Computed values

CaGeTe$_2$ (R-3m, rhombohedral)
functional: LDA
formation energy per atom: -0.83 eV per atom

In$_4$PTe$_3$ (Pm-3m, cubic)
functional: TM
atomic volume: 26.9 Å³/atom

ZrRhNiCu (Pmmm, orthorhombic), +1.5% uniaxial deformation along [001]
functional: WC
electronic DOS in a window of about ±0.2 eV centered on the Fermi energy: 0.267 states/eV per atom
mean Fermi speed: 3.232 10⁵ m/s

HfZrTi$_2$S$_8$ (P3m1, trigonal), -1% uniaxial deformation along [11-20]
functional: r2SCAN+D3(BJ)
min. optical phonon freq. at Γ (imag. as negative): 20.72 cm-1

rock-salt barium monoxide
functional: r2SCAN+D4
calculated bandgap: 2.35 eV
observed: band gap 4.2 eV (single crystal)

chalcopyrite zinc silicon arsenide
functional: r2SCAN
min. optical phonon freq. at Γ (imag. as negative): 81.22 cm-1
mean κ$_{lat}$ (T = 300 K): 21.70 W/m·K
κ$_L$ (⊥ c, 300 K): 21.91 W/m·K
κ$_{ph}$ ∥ c at 300 K: 21.27 W/m·K
isotopically pure lattice thermal conductivity κ$_{pure}$ at 300 K, averaged over x, y and z: 22.58 W/m·K
observed: thermal conductivity 14 W/(m K) (298 K), thermal conductivity 0.14 W/(cm K) (300 K), thermal conductivity 14 W/(m K) (300 K)

BaGaNbO$_5$ (C2/c, monoclinic)
functional: r2SCAN
atomic volume: 14.5 Å³/atom

lithium zinc phosphate (LiZnPO$_4$) (I-4, tetragonal), +1% uniaxial deformation along [100]
functional: MACE-MPA-0 (machine-learned potential)
strain energy E$_s$: 0.241 meV atom⁻¹
stress along the uniaxial loading direction (positive for tension): 0.632 GPa

Sr$_2$CdO$_3$ (Immm, orthorhombic)
functional: PBEsol
effective mass of electrons: 0.31 m0

Ti$_2$Si$_2$O$_7$ (C2/m, monoclinic)
functional: TM
electronic DOS in a window of about ±0.4 eV centered on the Fermi energy: 0.309 states/eV per atom
spin polarization around the Fermi energy: 82.62 %
largest atomic spin magnetic moment: 0.849 μ_B

HfTi5Mo2Ga4 (C2/m), +2.4% biaxial strain in the (001) plane
functional: PET-OMAD-S (machine-learned potential)
min. optical phonon freq. at Γ (imag. as negative): 61.04 cm-1

La$_3$SeS$_2$ (P-3m1, trigonal)
functional: r2SCAN
atomic volume: 26.5 Å³/atom

cubic pyrochlore calcium pyrotantalate, -4.5% uniaxial deformation along [111]
functional: r2SCAN
atomic volume: 12.6 Å³/atom
observed: unstrained Ca2Ta2O7 (Fd-3m): volume 12.67 Å³/atom (diffraction)

MoTa3 (Immm), at 8 GPa
functional: rVV10
electronic DOS in a window of about ±0.2 eV centered on the Fermi energy: 0.946 states/eV per atom
mean Fermi speed: 4.720 10⁵ m/s

NbPtCuAl (F-43m)
functional: PBEsol
formation energy per atom: -0.43 eV per atom

Mg$_3$Pd$_2$CuGa$_3$ (P-62m, hexagonal)
functional: OFR2
electronic DOS in a window of about ±0.2 eV centered on the Fermi energy: 0.360 states/eV per atom

In5AlSb5As (P3m1)
functional: PET-OMAD-S (machine-learned potential)
elastic stiffness c44: 19.88 GPa
Poisson's ratio (Hill): 0.287
calculated Vickers hardness (empirical relation): 3.425 GPa
longitudinal sound speed in the polycrystalline material: 3.728 km/s
transverse acoustic velocity v$_T$ in polycrystalline form: 2.038 km/s
Debye temperature Θ$_D$ from the average sound velocity: 211.9 K

Sn$_2$Ge$_5$Si (P3m1, trigonal), +1.5% uniaxial deformation along [0001]
functional: GFN1-xTB (tight binding)
atomic volume: 26.1 Å³/atom

monoclinic aluminium niobate
functional: DD-RSH-CAM
calculated bandgap: 6.69 eV

Sn2SSeTe2 (Pm)
functional: rVV10
remark: doubtful: it relaxed to a cell whose proportions differ from the given one's by over 8%
atomic volume: 28.7 Å³/atom

CuNi$_2$Si (I4/mcm, tetragonal), cell parameters taken from PtNi$_2$Si
functional: PBEsol
electronic DOS in a window of about ±0.4 eV centered on the Fermi energy: 0.578 states/eV per atom

Zn$_4$Se$_3$Te (Pmm2, orthorhombic), [100], [001] shear strain component = +5.4%
functional: HSE06
calculated bandgap: 2.14 eV

TiTaSi3C5 (P3m1)
functional: SevenNet-0 (machine-learned potential)
min. optical phonon freq. at Γ (imag. as negative): 66.40 cm-1

CaCuBiTe$_3$ (P2$_1$/m, monoclinic)
functional: PBEsol
atomic volume: 29.2 Å³/atom

fluorite-type iron disilicide, ε$_{biax}$ = -1% in the (111) plane
functional: LDA
min. optical phonon freq. at Γ (imag. as negative): 314.8 cm-1

Mo$_2$Rh (I4/mmm, tetragonal)
functional: vdW-DF2
electronic DOS in a window of about ±0.2 eV centered on the Fermi energy: 0.623 states/eV per atom
mean Fermi speed: 5.337 10⁵ m/s
Drude ħω_p (rms average over x, y and z): 5.929 eV
ħω_p,ab: 6.220 eV
ħω_p,c: 5.300 eV
directionally averaged resistivity–mean free path product: 9.989 10⁻¹⁶ Ω m²

nickel diantimonide (NiSb$_2$) (Fm-3m, cubic)
functional: PBEsol
remark: without LO-TO splitting
top zone-centre optical mode: 136 cm-1

YRuCu (Imma, orthorhombic)
functional: r2SCAN
remark: without LO-TO splitting
top zone-centre optical mode: 253 cm-1

In5GaP2Bi4 (C2)
functional: vdW-DF2
electronic DOS in a window of about ±0.4 eV centered on the Fermi energy: 0.213 states/eV per atom

CsHg$_2$ (Imma, orthorhombic)
functional: PBEsol
formation energy per atom: -0.25 eV per atom

Ga$_3$PAs$_2$ (P3m1, trigonal)
functional: HSE06
calculated bandgap: 1.73 eV

SrCa$_3$Ge$_4$ (Cm, monoclinic), +2% strain along [100], no Poisson relaxation
functional: r2SCAN
calculated bandgap: 0.00 eV